{"formula": "C7H4Br2O", "sg": "P21/m", "xc": "r2SCAN+rVV10", "volume [Å³ per atom]": 12.5, "observed": "volume 12.96 Å³/atom (123 K, diffraction)"}
{"formula": "Fe4CoNi15", "sg": "P4/mmm", "case": "-2% uniaxial deformation along [110]", "xc": "r2SCAN", "magnetic moment [μB per atom]": 1.28}
{"formula": "Sr2MnF6", "sg": "Cmce", "xc": "PBEsol", "magnetic moment [μB per atom]": 0.56}
{"formula": "hexachlorobenzene (C6Cl6)", "xc": "r2SCAN+D3(BJ)", "hole mass (harmonic mean over directions) [m_e]": 3.150}
{"formula": "C4H4N8O2", "sg": "P21/c", "case": "at 4.5 GPa", "xc": "PET-OMAD-S+D3(BJ) (machine-learned potential)", "remark": "without LO-TO splitting", "highest zone-center phonon [cm⁻¹]": 3211}
{"formula": "HfNi4Zn2Ge", "sg": "P4/mmm", "xc": "PBEsol", "density of states within about 0.2 eV of the Fermi level [states/eV per atom]": 0.560, "shear modulus (Hill average) [GPa]": 52.54, "Young's modulus (Hill average) [GPa]": 143.1, "elastic constant C11 [GPa]": 275.7, "elastic constant C12 [GPa]": 82.27, "elastic constant C13 [GPa]": 159.5}
{"formula": "WIr2Co", "sg": "Amm2", "xc": "SCAN", "density of states within about 0.2 eV of the Fermi level [states/eV per atom]": 0.437, "spin polarisation near the Fermi level [%]": 22.65, "largest spin moment on one atom [μB]": 1.529}
{"formula": "Co3Pd2Ni3", "sg": "P3m1", "xc": "HSE03", "magnetic moment [μB per atom]": 1.07}
{"formula": "Cu2HfTe3", "sg": "C2/m", "xc": "HSE06", "shortest distance from Te to its first shell of neighbours [Å]": 2.590, "longest distance from Te to its first shell of neighbours [Å]": 3.097}
{"formula": "SrZrF6", "sg": "Fm-3m", "case": "lattice parameters set to SrTiF6 values", "xc": "HSE06+BSE", "binding energy of the lowest direct exciton [eV]": 3.775, "energy of the lowest bright exciton [eV]": 6.380, "refractive index at 589 nm with excitons": 1.463}
{"formula": "VMnIrRh", "sg": "Pmmm", "case": "(001)-plane biaxial strain: +4.5%, cell clamped out of plane", "xc": "v2-sregTM", "remark": "doubtful", "magnetic moment [μB per atom]": 0.44}
{"formula": "Si6H16O4P2", "sg": "P-1", "xc": "LDA", "electron effective mass [electron masses]": 0.64}